orthorhombic GaLiS2 by AM05 → lattice parameter a 6.536 Å, b lattice parameter 7.889 Å, lattice parameter c 6.245 Å; vs experimental value: a = 6.513, b = 7.863, c = 6.218 Å (diffraction, on the paper's own axes)
rock-salt SrO in Fm-3m by HSE06+D3 → lattice parameter a 5.089 Å; vs experimental value: a = 5.14 Å
pyrite-type S2Zn by revPBE → formation energy from the elements -0.29 eV/atom
L10 FePt in P4/mmm by PBE+D3 → longitudinal sound velocity 4.89 km/s, transverse speed of sound 2.68 km/s, θ_D 371 K; vs experimental value: FePt (L1_0, P4/mmm): Debye temperature = 340 K (correlated Debye model)
MgAl2O4 spinel in Fd-3m by rVV10 → volume per atom 9.8 Å3/atom; vs experimental value: volume = 9.42 Å³/atom (diffraction)
body-centered cubic Na by PBEsol → orientation-averaged shear modulus G 2.89 GPa, orientation-averaged Young's modulus 7.73 GPa, orientation-averaged Poisson's ratio 0.338, c11 9.0 GPa, c12 7.4 GPa, c13 7.4 GPa; vs experimental value: shear modulus = 2.53 GPa (bcc, 298 K), Young's modulus = 6.8 GPa (bcc, 298 K), Poisson's ratio = 0.34 (bcc, 298 K), C11 = 7.59 GPa (single crystal, 298 K), C12 = 6.1 GPa (single crystal, 300 K)
calcite-type BFeO3 by vdW-DF-cx (remark: without LO-TO splitting) → highest phonon wavenumber at q = 0 (without LO–TO splitting) 1161 cm⁻¹
orthorhombic AsNaSe2 in Pbca, on the r2SCAN+rVV10 structure by CAM-B3LYP → calculated band gap 4.10 eV; vs experimental value: AsNaSe2 (gamma, monoclinic Pc): band gap = 1.87 eV (powder, 300 K, diffuse reflectance)
triclinic Br5Nb in P-1 by HSE06 → formation energy from the elements -0.99 eV/atom; vs experimental value: Br5Nb (phase not stated): formation enthalpy = -556.4 kJ/mol, or -0.9611 eV/atom (298 K)
cubic InTe in Fm-3m by AM05 → Γ-point TO mode frequency 86.9 cm⁻¹
orthorhombic BaCuO5Yb2 in Pnma by B3LYP → calculated smallest direct gap 3.40 eV
C15 Fe2Lu by r²SCAN+rVV10 → formation energy from the elements -0.07 eV/atom
CoFe2O4 in Imma by r²SCANh → calculated smallest direct gap 1.43 eV
cubic F3Sc in Pm-3m by r²SCAN+D3 → lattice parameter a 4.024 Å; vs experimental value: a = 4.01 Å (cubic, A-site-vacant perovskite)
wolframite InTaO4 in P2/c by BEEF-vdW → volume per atom 12.6 Å3/atom; vs experimental value: volume = 11.98 Å³/atom (diffraction)
post-perovskite CaIrO3 by PBE+D3 → calculated band gap 0.00 eV; vs experimental value: band gap = 0.34 eV (post-perovskite, resistivity)
tetragonal BaCuNd2O5 in P4/mbm by PBEsol (remark: 4f moments left out) → spin moment per Cu atom 0.54 Bohr magnetons
YPtSb in F-43m, on the r2SCAN structure by PBEsol-1/2 → calculated band gap 0.52 eV; vs experimental value: band gap = 0.16 eV (high-temperature resistivity)
triclinic AgBiP2S6 in P-1, on the r2SCAN+rVV10 structure by r²SCAN0 → calculated smallest direct gap 2.99 eV; vs experimental value: band gap = 1.7 eV (powder, 295 K, diffuse reflectance)
monoclinic Ni3Ta by HSE06+D3 → spin moment per Ni atom 0.00 Bohr magnetons
zircon-type HoO4V by PBE → orientation-averaged shear modulus G 50.9 GPa, orientation-averaged Young's modulus 135 GPa, orientation-averaged Poisson's ratio 0.328, c11 235 GPa, c12 46.4 GPa, c13 84.1 GPa; vs experimental value: C11 = 246.4 GPa
B3 AlSb by PBE+D3 → lattice parameter a 6.150 Å; vs experimental value: a = 6.14 Å (zincblende, 298 K)
tetragonal spinel LiNbO4Zn by HSE06+D3 → calculated band gap 4.69 eV
monoclinic P2Se6Sn2 in P2_1/c by revPBE (remark: it relaxed far from the starting structure) → lattice parameter a 7.022 Å, b lattice parameter 8.133 Å, lattice parameter c 12.399 Å, angle β between lattice vectors a and c 122.75 degrees; vs experimental value: a = 6.808, b = 7.682, c = 11.667 Å (single crystal, 293 K, single-crystal X-ray diffraction, on the paper's own axes)
monoclinic B5BaKO9 in P2_1/c by r²SCAN0 → calculated band gap 7.81 eV
La3Si2 in P4/mbm by RPBE → volume per atom 28.7 Å3/atom
orthorhombic Ba2BiInSe5 in Cmc2_1 by PBEsol → volume per atom 29.6 Å3/atom; vs experimental value: volume = 30.29 Å³/atom (293 K, diffraction)
L12 Pd3Sn by OFR2 → formation energy from the elements -0.51 eV/atom
monoclinic CuHgO6Se2 in P2_1/c by r²SCAN0 → volume per atom 14.6 Å3/atom; vs experimental value: volume = 14.51 Å³/atom (293 K, diffraction)
paramelaconite (Cu4O3) by BEEF-vdW (remark: in its own antiferromagnetic order) → magnetic moment per atom 0.00 μB/atom
Fe2Mo3O8 in P63mc by PBEsol → volume per atom 10.8 Å3/atom; vs experimental value: volume = 11.20 Å³/atom (diffraction)
chalcopyrite P2SnZn by r2SCAN → lattice parameter a 5.650 Å, lattice parameter c 11.323 Å; vs experimental value: a = 5.65, c = 11.3 Å